formula; symmetry; case; theory; remark; result; experiment
MnInGaTe4; I-4; -; PET-OMat-S (machine-learned potential); not the ground state; bulk modulus 24 GPa; -
rhombohedral MgZn2In2O6; R3m; +1% biaxial strain in the (11-20) plane; HSE06 hybrid DFT; -; calculated band gap 2.62 eV; -
trigonal CaBe5P4; P-3m1; -; DFT (PBEsol); -; hole mass (harmonic mean over directions) 0.354 m_e; -
orthorhombic TaNbAsP; Pmm2; -3% biaxial strain in the (001) plane; PBEsol+DMFT; -; "largest lasting moment of a d shell in the paramagnet 0.056 μB; largest instantaneous moment of a d shell 1.722 μB; mass enhancement of the quasiparticles 1.045"; -
orthorhombic CuPtAl2; Pmmm; -; mBEEF; -; formation energy -0.74 eV/atom; -
tetragonal Cd2SiTe4; I-42m; on the lattice of Mg2SiTe4; DFT (PBEsol); -; static dielectric constant 11.7; -
tetragonal Ru3RhSn8; P422; -; rev-vdW-DF2; -; density of states within about 0.4 eV of the Fermi level 0.560 states/eV per atom; -
tetragonal Sr2PtZnN; P4/mmm; on the lattice of Sr2NiZnN; DFT-LDA; doubtful; density of states within about 0.2 eV of the Fermi level 0.585 states/eV per atom; -
rhombohedral Au2Ga2S3Se; R3m; -; r2SCAN meta-GGA; -; density of states within about 0.2 eV of the Fermi level 0.283 states/eV per atom; -
cubic RbTaF6; Fm-3m; -; DFT (PBEsol); -; "lowest optical phonon at the zone centre (negative if imaginary) 19.80 cm⁻¹; mean electronic relative permittivity 1.709; long-wavelength refractive index (mean over directions) 1.307; birefringence (extraordinary less ordinary index) 0.000"; -
cubic NbRhSb; F-43m; -; PET-OMAD-S (machine-learned potential); -; volume 19.2 Å³/atom; -
Cd3HgTe4; R3m; at 2 GPa; HSE06 hybrid DFT; -; calculated band gap 1.05 eV; Cd0.75Hg0.25Te (alloy, F-43m): optical gap 1.03 eV (film, electrodeposited, annealed at 300 C, optical absorption)
cubic MgYCu4; F-43m; -; HSE12s; -; density of states within about 0.2 eV of the Fermi level 0.360 states/eV per atom; -
body-centered cubic K; -; -; MACE-MPA-0 (machine-learned potential); -; volume 74.8 Å³/atom; volume 71.77 Å³/atom (66 K, diffraction)
orthorhombic WTaNbAl9; Fmm2; -; r²SCAN+SOC; -; density of states within about 0.4 eV of the Fermi level 0.304 states/eV per atom; -
monoclinic RbFeSe2; C2/c; +1.6% biaxial strain in the (010) plane; DFT-LDA; -; net magnetic moment 0.00 μB/atom; -